DFT results

PBEsol+D3 predicts that Ag3Sn (P63/mmc) (remark: doubtful: it includes the strain energy of another functional's geometry) has a formation energy per atom of 0.0 eV/atom. Measurements on Ag3Sn (Pmmn) find a formation enthalpy of -18.76 kJ/mol (298.15 K, solid-state EMF at 327-427 K).
r2SCAN predicts that the (100) BaEu2NiO5 surface (#71) (thickness t = 5.7 Å) has a specific surface energy of 1.4 J/m^2.
r2SCAN predicts that the P_B defect in SrPt2B (#153) (substitution level 1/9) has a mean density of states in a window of roughly ±0.4 eV centred on E_F of 0.314 states/eV per atom.
r2SCAN+D3(BJ) gives ordered Sn0.75Ge0.25S0.75Se1.25 (#6) a cell length a of 6.418 Å, a b of 3.712 Å and a unit-cell parameter c of 12.24 Å.
r2SCAN predicts that the Mn_Fe^× defect in Mn2FeTaO6 (#146) (vs. pure elements, 40 atoms/cell) has a formation energy E_f of -0.7 eV.
LDA predicts that the (11-20) surface of Ga3B2P3Sb2 (R3m) (3.8 Å film) (remark: doubtful: it includes the strain energy of another functional's geometry) has a specific surface energy of 0.5 J/m^2.
N12 gives the (100) surface of AgCuAl2Te4 (I-42m) (12.1 Å film) an electron affinity of 4.1 eV.
LDA predicts that the Br_S defect (site 2 of 3) in wurtz-stannite Cu2CdSiS4 (substitution level 1/16) (remark: doubtful: it includes the strain energy of another functional's geometry) has a substitution energy of 1.8 eV.
r2SCAN+SOC predicts that the (10-10) Ta5Mo surface (#164) (thickness t = 4.0 Å) has a mean density of states in a window of roughly ±0.2 eV centred on E_F of 1.388 states/eV per atom.
vdW-DF-cx gives the (110) Nb2Ru3In surface (#123) (thickness t = 6.7 Å) a mean density of states in a window of roughly ±0.2 eV centred on E_F of 0.680 states/eV per atom.
HSE03 gives the (10-11) TaPd3 surface (#194) (thickness t = 13.2 Å) (remark: doubtful: it includes the strain energy of another functional's geometry) a specific surface energy of 2.1 J/m^2.
PET-OMAD-S (machine-learned potential) predicts that the Si_Ga defect (site 2 of 8) in ordered GaP0.125As0.875 (#8) (substitution level 1/16) has a substitution energy of 0.7 eV.
PBEsol predicts that the (11-20) CrSi2-type TaGe2 surface (thickness t = 9.1 Å) has a specific surface energy of 1.7 J/m^2.
HSE06+D3 predicts that HfTeHBr (#160) has a calculated VBM–CBM gap of 2.2 eV.
r2SCAN predicts that the Sb_Bi defect in cubic Cs2AgBiBr6 (substitution level 1/4) has a cell length a of 11.31 Å, a mean dopant-site bond length (CN = 6) of 2.807 Å and a relative change in mean atomic volume of -0.669 %.
PET-MAD-S 1.6 (machine-learned potential) gives the (11-20) SrZn2F6 surface (#162) (thickness t = 5.3 Å) a specific surface energy of 0.5 J/m^2.